DFT results

At the DFT-PBE level, triclinic ordered Sn0.25Si0.25Ge0.5 (space group P1, #1) shows a cell length a of 4.165 angstrom, a unit cell dimension b of 7.237 angstrom and a unit cell dimension c of 11.00 angstrom.

At the PET-MAD-S 1.6 (machine-learned potential) level, InAl7N4P4 (space group Cm) shows a G_H of 62.91 GPa, a VRH-averaged elastic modulus E of 161.6 GPa, a VRH Poisson's ratio of 0.284 and an empirically estimated Vickers hardness of 9.499 GPa.

At the SevenNet-0 (machine-learned potential) level, the Ge_P defect in tetragonal ordered AlP0.5As0.25Sb0.25 (space group P-42m, #111) (1 out of 8) shows a substitutional energy of 1.2 eV.

At the DFT-r2SCAN level, Cd substituting for In (next to 1 Al and 3 Te) in InAlSeTe (space group P3m1) (1 in 8) (remark: doubtful: the moment doesn't fit the electron count, so bands are partly filled on this k-mesh) shows a total spin magnetic moment of the cell of 0.556 Bohr magnetons and a maximum local spin moment of 0.107 Bohr magnetons.

At the DFT-r2SCAN level, the V_Si^{0} defect (next to 3 C) in rhombohedral Si3C (space group R-3m, #166) (calculated in a cell of 32 atoms) shows a maximum host-atom displacement of 0.267 angstrom.

According to PET-OMat-S (machine-learned potential), orthorhombic ordered Ta0.5Nb1.5CN (space group Pmm2, #25) has a formation energy from the elements of -0.7 eV per atom.

According to r2SCAN+D3(BJ), trigonal VS2 (space group P-3m1, #164) has a formation energy from the elements of -1.1 eV per atom.

According to DFT-PBE, the V_Se^{0} defect (2-fold site) in monoclinic LiPSe2 (space group Cc, #9) (+2.4% biaxial epitaxial strain on (100) (ordered-phase indexing), 32-atom simulation cell, elemental phases as reference) has a ΔE_f of 1.0 eV.

According to PBE+D3(BJ), the W_Mo^{0} defect in trigonal ordered W0.5Mo0.5S1.5Se0.5 (space group P3m1, #156) (relative to the pure elements, supercell of 24 atoms) has a ΔE_f of 0.1 eV.

According to LAK, sulvanite (VCu3S4) has an electron effective mass of 2.04 m0.

According to DFT-r2SCAN, the (11-20) surface plane of trigonal AlNbN2 (space group P-3m1, #164) (5.8 Å thick film) has an E_vac − E_CBM of 3.5 eV.

According to HSEsol, a 2D form of monoclinic ordered W0.5Mo0.5O2 (space group Cm, #8) (3 ML) has an IP of 7.0 eV.

At the DFT-PBE level, the N_C defect (site 3 of 5) in rhombohedral ordered Sn0.2Si0.8C (space group R3m, #160) (20% N substitution) shows a cell length a of 3.212 angstrom, a unit cell dimension c of 38.79 angstrom, a doped-site bond distance d_avg, averaged over the 4 nearest neighbours of 1.917 angstrom and a change in cell volume per atom of -0.485 %.

At the DFT-r2SCAN level, rutile ZnF2 (space group P4_2/mnm, #136) shows a volume per atom of 12 Å³/atom. Experiment gives it a volume of 11.56 Å³/atom (diffraction).

At the PBE+D3(BJ) level, V substituting for Mo in W2MoS6 (space group P1) (1 in 4) shows a substitutional energy of 0.0 eV.

At the DFT-PBEsol level, the S_F defect in cubic CaF2 (space group Fm-3m, #225) (1 out of 16) shows a total spin magnetic moment of the cell of 1 Bohr magnetons and a maximum local spin moment of 0.557 Bohr magnetons.

At the DFT (LDA) level, the V_F^{0} defect (site 2 of 2) in tetragonal FeKF3 (space group I4/mcm, #140) (calculated in a cell of 30 atoms) shows a DOS near E_F (about ±0.4 eV) of 0.677 states/eV per atom, a spin polarization ratio near the Fermi energy of -99.76 %, a total spin magnetic moment of the cell of 23 Bohr magnetons and a maximum local spin moment of 3.607 Bohr magnetons.

At the rev-vdW-DF2 level, a 2D form of orthorhombic Ge2PBr (space group Pmn2_1, #31) (1 ML) shows an IP of 5.7 eV.

According to DFT (LDA), tetragonal TiNbSr2O6 (space group P4/mmm, #123) has a DOS near E_F (about ±0.4 eV) of 0.203 states/eV per atom.

According to AM05, monoclinic Ga2ZnNa6 (space group C2/m, #12) has a DOS near E_F (about ±0.4 eV) of 0.419 states/eV per atom.

According to SCAN, vacancy-ordered double perovskite Cs2TeBr6 (space group Fm-3m) has a volume per atom of 37 Å³/atom. In the lab, it shows a volume of 35.85 Å³/atom (diffraction).

At the DFT-PBE level, monoclinic SnSi5C3Ge3 (space group Pm, #6) shows a cell length a of 6.375 angstrom, a unit cell dimension b of 3.575 angstrom, a unit cell dimension c of 8.599 angstrom and a β (conventional cell) of 90.83 degrees.

According to HSE06@PBE, the (100) surface plane of monoclinic Ga2O3 (6.1 Å thick film) has an E_vac − E_CBM of 4.7 eV. In the lab, the (100) surface of Ga2O3 (C2/m) shows an electron affinity of 4 eV (single crystal, (100) face, photoemission spectroscopy).

According to DFT-PBE, a (101) thin film of Hf2Si (~10 Å thick, outermost Si replaced by Ge) has a DOS near E_F (about ±0.2 eV) of 0.597 states/eV per atom.